formula, symmetry, case, experiment, functional, remark, result
Ga3InS4, "P3m1, #156", -, -, r2SCAN+rVV10, -, net magnetic moment μ 0.00 Bohr magnetons per atom
CdS, "F-43m, #216", temperature: 300, "CdS (greenockite, P63mc): thermal conductivity = 14 W/(m K) (in the basal plane); CdS (phase not stated): thermal conductivity = 0.2 W/(cm K) (along c, 300 K, lattice part)", "Boltzmann equation in PET-MAD, on a structure that the potential relaxed and DFT didn't", -, "coherence (tunnelling) conductivity normalised to total κL at room temperature (BTE, MLIP force constants) 1.33 %; τ_4ph⁻¹/τ_tot⁻¹ for heat-carrying phonons at room temperature (machine-learned potential, Boltzmann equation) 42.8 %; κ-weighted median phonon MFP (MLIP, BTE, 300 K) 158.7 nm; phonon thermal conductivity along a at room temperature from the BTE with MLIP force constants 13.66 W m⁻¹ K⁻¹; lattice contribution to the thermal conductivity along b at room temperature (Boltzmann transport, ML interatomic potential) 13.66 W m⁻¹ K⁻¹; c-axis lattice thermal conductivity at room temperature from the Boltzmann transport equation with a machine-learned potential 13.66 W m⁻¹ K⁻¹"
InIr2Dy2, "P4/mbm, #127", -, -, DFT (r2SCAN), -, ΔHf -0.80 eV/atom
IrMo6Si, "Pm-3, #200", -, -, DFT-PBEsol, -, ΔHf -0.24 eV/atom
M'-YTaO4, P2/c, -, -, DFT (r2SCAN), -, "κ_lat along the a axis at room temperature from the phonon Boltzmann equation in r2SCAN 7.15 W m⁻¹ K⁻¹; κ_lat,b (300 K, BTE, r2SCAN) 4.73 W m⁻¹ K⁻¹; c-axis lattice thermal conductivity at room temperature from the Boltzmann transport equation with r2SCAN 7.65 W m⁻¹ K⁻¹; thermal-conductivity-weighted median phonon mean free path at room temperature from r2SCAN BTE calculations 22.6 nm; isotopically pure average lattice thermal conductivity at room temperature (r2SCAN, BTE) 6.54 W m⁻¹ K⁻¹; r2SCAN BTE 4ph share of heat-carrying phonon scattering at room temperature 4.2 %"
AgPtMg2, "Fm-3m, #225", -, -, "r2SCAN+rVV10, harmonic", -, "minimum optical phonon frequency at q = 0 (r2SCAN, imaginary given as negative) 94 1/cm; r2SCAN maximum zone-center phonon frequency without the nonanalytic correction 289 1/cm; minimum r2SCAN phonon frequency at cell-doubling zone-boundary points (negative if imaginary) 56 1/cm; r²SCAN minimum phonon frequency (negative if imaginary, otherwise set to 0) 0 1/cm; max. phonon freq. (r2SCAN) 306 1/cm; mean vibrational frequency from the r²SCAN functional 170 1/cm"
Y3SrTe4, "Pm-3m, #221", -, -, r2SCAN+rVV10, -, density ρ 5.89 g cm⁻³; energy relative to the most stable decomposition products 78 meV/atom; atomisation energy per atom 4.72 eV/atom; electronic density of states at the Fermi level N(EF) 0.51 per eV per atom
SrTa2O6, Pnma, (201) surface, -, DFT (r2SCAN), -, ionization potential (IP) 6.00 eV
CeLuO2S, P3m1, temperature: 300, -, "Boltzmann equation in PET-OMat, on a structure that the potential relaxed and DFT didn't", -, "coherence (tunnelling) conductivity normalised to total κL at room temperature (BTE, MLIP force constants) 1.13 %; τ_4ph⁻¹/τ_tot⁻¹ for heat-carrying phonons at room temperature (machine-learned potential, Boltzmann equation) 5.8 %; κ-weighted median phonon MFP (MLIP, BTE, 300 K) 48.2 nm; phonon thermal conductivity along a at room temperature from the BTE with MLIP force constants 6.89 W m⁻¹ K⁻¹; lattice contribution to the thermal conductivity along b at room temperature (Boltzmann transport, ML interatomic potential) 6.89 W m⁻¹ K⁻¹; c-axis lattice thermal conductivity at room temperature from the Boltzmann transport equation with a machine-learned potential 5.51 W m⁻¹ K⁻¹"
BeH2, "P4_2/mnm, #136", -, -, a fit to the RPA's screening (on r2SCAN's bands), -, inverse screening length μ 1.31 Å⁻¹
SiPCl, "P3m1, #156", -, -, DFT (r2SCAN), -, density ρ 2.21 g cm⁻³; energy relative to the most stable decomposition products 16 meV/atom; atomisation energy per atom 3.80 eV/atom
CoLaN2, "I-42d, #122", "double counting: following, bands: r2scan, kelvin: 600", -, r2SCAN+DMFT at 600 K, with mostly assumed scattering, paramagnetic-state electron thermal conductivity at 600 K from dynamical mean-field theory 8.7 W m⁻¹ K⁻¹
Cs3Bi2V3O12, P63, (0001) surface, -, DFT (r2SCAN), may be polar, E_surf 0.39 J m-2
Fe3Co2Rh3, R-3m, -, -, DFT (r2SCAN), -, highest magnetic moment on any atom 3.33 μ_B; magnetization 1.87 T; absolute value of the spin polarization at EF 70 %; E(lowest non-FM order) − E(FM) 111 meV per magnetic atom
SrV2O10P2, "Fdd2, #43", -, -, Boltzmann equation in r2SCAN+U, -, κC/(κP + κC) at room temperature (r2SCAN+U phonon BTE) 10.98 %; average phonon linewidth-to-frequency ratio at room temperature from the Boltzmann transport equation with r2SCAN+U 1.54 %
TiGaLiO4, "Imma, #74", -, -, r2SCANh, -, static dielectric constant ε0 39.2
AlZn2AuPo4, "I-42m, #121", -, -, r2SCAN+rVV10, -, density ρ 7.72 g cm⁻³; energy relative to the most stable decomposition products 81 meV/atom; atomisation energy per atom 2.74 eV/atom; electronic density of states at the Fermi level N(EF) 0.00 per eV per atom
spinel Co2ZnO4, -, -, -, "r2SCAN, at 300 K with vibrations", -, equilibrium volume at room temperature (r2SCAN + phonons) 9.44 Å³/atom
α-MoB2, "P6/mmm, #191", -, MoB2 (phase not stated): Young's modulus = 569 GPa, DFT (r2SCAN), -, shear modulus of elasticity 171.6 GPa; elastic modulus (E) 435 GPa
AlCuS2, "Pna2_1, #33", (100) face, -, DFT (r2SCAN), -, E_surf 0.64 J m-2
CeMnO3, Pnma, -, -, DFT (r2SCAN), -, mean atomic volume 12.1 Å³/atom
α-MoTe2, -, -, band gap = 0.83 eV (2H hexagonal), evGW0, -, calculated band-gap energy 1.09 eV
Li5MgPd3GeSb2, Imm2, -, -, r2SCAN+rVV10, -, transparency bandwidth above the lowest plasmon energy 0.00 eV; bandwidth of hyperbolic dispersion 0.00 eV; CIELAB chroma 48; L* colour parameter 48; a* 45; color coordinate b* -16
trirutile Fe2TeO6, -, -, -, r2SCAN+U, -, net magnetic moment μ 0.00 Bohr magnetons per atom
NOF, "Pnma, #62", -, -, r2SCAN+rVV10, -, mean atomic volume 12.9 Å³/atom
Ni3Sb, "I4/mmm, #139", -, -, DFT (r2SCAN), -, absolute value of the spin polarization at EF 5 %
Zn2BeGeP2Se2, "P-4m2, #115", -, -, DFT (r2SCAN), -, "αV/3 at room temperature (r2SCAN, full QHA) 7.4 10⁻⁶/K; proportion of the positive part of the thermal expansion coefficient α at room temperature cancelled by phonons with Grüneisen parameter γ < 0, from the r2SCAN functional 4 %"
Ag2InGaTe3Se, P1, (1-11) surface, -, DFT (r2SCAN), -, E_surf 0.28 J m-2
Ni7O8, "Cmmm, #65", "double counting: following, bands: r2scan, kelvin: 600, wavelength: 633", -, "r2SCAN+DMFT at 600 K with no U on the anions, paramagnetic, from the conductivity under 0.5 eV", "as a metal, which may be false", effective plasma frequency ωp from the DMFT optical spectral weight below 0.5 eV 1.46 eV
Ga2ZnHf, "I4/mmm, #139", (114) face, -, DFT-PBEsol, -, E_surf 1.42 J m-2
HgTe2, "P-42_1m, #113", -, -, r2SCAN+rVV10, -, shear modulus of elasticity 13 GPa; elastic modulus (E) 33 GPa
BeLi2Te2, "I-42d, #122", (213) face, -, DFT (r2SCAN), -, E_surf 0.38 J m-2